Computed values

According to PBE, monoclinic HfTiO₄ in Cm, monoclinic (-2% axial strain in the [010] direction) has a maximum first-shell O–neighbour separation r_max of 2.355 Å and a mean transverse strain ε_trans of 0.563 %.
According to LDA, orthorhombic Ge₂BiIn₃Se₈ in C222, orthorhombic has an atomic volume of 24.9 Å^3/atom.
According to PBEsol, a sheet of GaTe (on the lattice of GaSe) (remark: without LO-TO splitting) has a highest Γ-point phonon frequency of 311 cm-1.
According to PET-MAD-S 1.6 (machine-learned potential), trigonal In₂Ga₃AlN₆ in P3m1, trigonal (+1.6% equibiaxial strain in (112̄0)) has a strain energy of 6.704 meV/atom and a mean in-plane stress σ∥ (positive = tensile) of 5.306 GPa.
At the PBE level, orthorhombic BaSi in Cmcm, orthorhombic (+3% equibiaxial strain in (001)) (remark: doubtful) shows a Fermi velocity averaged over the Fermi surface of 3.069 10⁵ m/s.
According to PET-OMat-S (machine-learned potential), Si3P4 in P63 has an atomic volume of 21.7 Å^3/atom.
Experiment gives unstrained MoN (P63mc) a volume of 10.01 Å³/atom (diffraction). According to PET-OMAD-S (machine-learned potential), δ3-MoN (+2% equibiaxial strain in (0001)) has an atomic volume of 10.1 Å^3/atom.
At the PBEsol level, cubic MnCoS in P4̄3m, cubic shows an atomic volume of 13.3 Å^3/atom.
At the r²SCAN+D3(BJ) level, orthorhombic NaO in Immm, orthorhombic (-2.4% equibiaxial strain in (010)) shows a theoretical VBM–CBM gap of 2.50 eV.
According to LDA, rhombohedral Co₃PtSi₄ in R3, rhombohedral has an atomic volume of 11.2 Å^3/atom.
At the r²SCAN+D4 level, rhombohedral Mg₃ZnO₄ in R3̄m, rhombohedral shows an atomic volume of 9.3 Å^3/atom.
At the PBEsol level, In8NAs4Sb3 in P3m1 shows an atomic volume of 28.8 Å^3/atom.
At the PBE level, rhombohedral Bi₃Sb₂Te₅ in R3̄m, rhombohedral (under 6 GPa) shows a density of states within about 0.2 eV of the Fermi energy of 0.524 states/eV per atom.
At the PBE level, cubic Rb₂NaYF₆ in Fm3̄m, cubic (lattice parameters set to Cs₂NaYF₆ values) shows a bulk modulus B of 23 GPa.
Experiment gives SnS (Pnma) a formation enthalpy of -100 kJ/mol (298 K). At the PBE level, beta-SnS in Cmcm, orthorhombic (remark: doubtful: it includes the strain energy of another functional's geometry) shows a formation enthalpy of -0.44 eV/atom.
At the HSE06@PBE level, trigonal MgZn₂Te₃ in P3m1, trigonal shows a theoretical minimum vertical band gap of 2.237 eV.